Calculated properties

## CdPd$_3$ (Pm-3m)
HISS results
average volume per atom: 16.0 Å³/atom

## HgInAt4 (I-4)
PET-MAD-S 1.6 (machine-learned potential) results
remark: doubtful: it relaxed to a cell whose proportions differ from the given one's by over 8%
softest optical mode frequency at q = 0 (negative if unstable): 15.14 1/cm

## MgPtPdSi (F-43m)
SevenNet-l3i5 (machine-learned potential) results
softest optical mode frequency at q = 0 (negative if unstable): 71.54 1/cm

## Cu$_2$S$_5$Sr$_2$Th (C2/m)
rev-vdW-DF2 results
average volume per atom: 22.0 Å³/atom

## CHfNNb (P4/mmm)
DFT (PBEsol) results
N(E) within ~0.2 eV of E$_F$: 0.349 states/eV per atom
⟨v$_F$⟩: 8.012 10⁵ m/s
Hill shear modulus: 192.8 GPa
modulus of elasticity (Hill average): 476.9 GPa
elastic constant C$_{11}$: 569.7 GPa
elastic constant C$_{12}$: 248.6 GPa

## NiPTe (P3m1)
HSE06 hybrid DFT results
N(E) within ~0.2 eV of E$_F$: 0.325 states/eV per atom
⟨v$_F$⟩: 8.510 10⁵ m/s

## LiZnN (F-43m), -0.5% uniaxial strain along [111]
SCAN results
total energy per atom referenced to zero strain: 0.188 meV atom⁻¹
uniaxial stress σ (positive in tension): -1.096 GPa

## LiScS2 (I41/amd)
B1WC results
calculated band-gap energy: 2.25 eV

## CuRh$_3$Y$_2$ (R-3m)
OFR2 results
remark: doubtful: it includes the strain energy of another functional's geometry
formation energy from the elements: -0.63 eV/atom

## Cs2SiAs2 (Ibam)
r2SCANh results
average volume per atom: 36.0 Å³/atom
experiment: volume = 35.06 Å³/atom (diffraction)

## AuZn$_5$ (P-62m)
HISS+SOC results
average volume per atom: 14.8 Å³/atom

## HfN$_2$Ti$_3$ (Imma)
r2SCAN+SOC results
formation energy from the elements: -1.41 eV/atom